Simulation summary

Ti₂Ta₂Nb₂C₃ (C2/m), (001) in-plane biaxial strain of +1.5%, no out-of-plane cell relaxation / PBEsol / density of states within about 0.2 eV of the Fermi level 0.505 states/eV per atom / energy relative to the unstrained cell 9.642 meV/atom / mean in-plane stress, positive in tension 7.503 GPa
CaV₂O₆ (C2/m), -1.5% [010] uniaxial strain / PBEsol / calculated smallest direct gap 2.858 eV
As₂SeOBr₂ (Pm) / HSE06+D3 / calculated band gap 2.05 eV
cubic SiP₂ / TM / energy of formation -0.21 eV/atom
Au2PSe (R-3m) / r²SCAN+SOC (remark: doubtful: it includes the strain energy of another functional's geometry) / energy of formation 0.12 eV/atom
Ca₂CuO₃ (Immm) / PBEsol / density of states within about 0.2 eV of the Fermi level 0.116 states/eV per atom
RhPt₂Cu₄Ni (I4/mmm), (001) in-plane biaxial strain of -1.5%, no out-of-plane cell relaxation / HISS+SOC / calculated band gap 0.00 eV
CaPdPb₄ (Cmcm), at the lattice parameters of CaPdIn₄ / r2SCAN / density of states within about 0.4 eV of the Fermi level 0.395 states/eV per atom
Cu₂ZnGaTe₄ (I4̄), +0.5% [100] uniaxial strain / HSE06 / density of states within about 0.2 eV of the Fermi level 0.406 states/eV per atom / energy relative to the unstrained cell 0.090 meV/atom / uniaxial stress, positive in tension 0.231 GPa
AgCu₃Ga₃ (I4mm), at the lattice parameters of AgCu₃Al₃ / r2SCAN / mean distance to the nearest neighbour 2.574 Å / mean distance from the Ga site to its first shell of neighbours 2.768 Å
KRhCl₆ (R3̄) / r2SCAN / volume 23.9 Å³/atom
Mg4HgS5 (R-3m) / PBEsol / energy of formation -1.17 eV/atom
Ca2Au2Ga3Al (Cm), at 4 GPa / SevenNet-0 (machine-learned potential) / volume 19.3 Å³/atom
Hf₄InC₂Sb (P6̄m2), under 5 GPa pressure / SevenNet-l3i5 (machine-learned potential) / volume 17.1 Å³/atom
NbSn₂S₆ (R3̄) / HSE06 (remark: doubtful: it includes the strain energy of another functional's geometry) / energy of formation -0.58 eV/atom
Y₂Zn₁₇ (R3̄m), +1.2% (0001) biaxial strain / r2SCAN / density of states within about 0.4 eV of the Fermi level 0.228 states/eV per atom / energy relative to the unstrained cell 2.634 meV/atom / mean in-plane stress, positive in tension 2.474 GPa
ZnAl₂O₄ (Cmcm) / LDA (VWN) / calculated smallest direct gap 3.769 eV
Ni₇Mg (Fm3̄m) / MACE-MPA-0 (machine-learned potential) / longitudinal speed of sound in a polycrystal 5.697 km/s / transverse speed of sound in a polycrystal 3.013 km/s / elastic Debye temperature 445.3 K
ordered Zr₂Al₀.₅In₀.₅ (Pmma) / r2SCAN / density 6.527 g/cm³ / mean distance to the nearest neighbour 2.905 Å
KPH (P1), -1.5% uniaxial strain along [100] / PBEsol / lattice constant a 4.812 Å / lattice constant b 5.641 Å / lattice constant c 6.006 Å / density 1.662 g/cm³ / mean distance to the nearest neighbour 1.856 Å / shortest distance from K to its first shell of neighbours 2.631 Å
RuPd₄CoSi₃ (Amm2) / PBEsol / lowest optical phonon at the zone centre (negative if imaginary) 72.82 cm⁻¹
Si (P4₃2₁2) / r2SCAN / median energy of the optical transitions 3.269 eV
HgTe (F4̄3m) / r2SCAN / density 7.654 g/cm³ / mean distance to the nearest neighbour 2.849 Å / lattice constant a 6.579 Å / shortest distance from Hg to another atom 2.849 Å; vs experiment: density = 8.17 g/cm³, a = 6.44 Å (sphalerite)
Ge₂TiCl₇F (Cm) / rev-vdW-DF2 / volume 24.5 Å³/atom
CsHgAs3O6 (R3) / MACE-MPA-0 (machine-learned potential) / bulk modulus 23 GPa
V₆Cr₂Mo₃In (Immm), under 3 GPa pressure / PBEsol / density of states within about 0.4 eV of the Fermi level 0.807 states/eV per atom
cubic CsPbF3 (Pm-3m) / GLLB-SC / mean electron mass 0.50 m_e
Sr₅PbS₆ (P3̄1m) / r2SCAN / volume 27.8 Å³/atom
Y₃Au (Cmcm) / PBEsol / density of states within about 0.2 eV of the Fermi level 1.335 states/eV per atom
scheelite-type CaMoO₄, under +6.75% shear between [110] and [001] / GW (G₀W₀@PBE) / calculated smallest direct gap 5.581 eV; vs experiment: unstrained CaMoO4 (tetragonal scheelite, I41/a): band gap = 3.79 eV (powder, UV-vis diffuse reflectance)
MgSnF₆ (P312) / MGGAC / mean electron mass 0.63 m_e
WPt₂S₄Te₂ (C2/m) / PBEsol / energy of formation -0.21 eV/atom